DFT results

Formula & Space group & Case & Theory & Computed band gap [eV] & expt. \\
\hline
caesium triiodide (001) & Pnma, #62 & 15.1 Å film & HSE06@PBE & 2.76 & bulk CsI3 (Pnma): band gap = 1.79 eV (single crystal) \\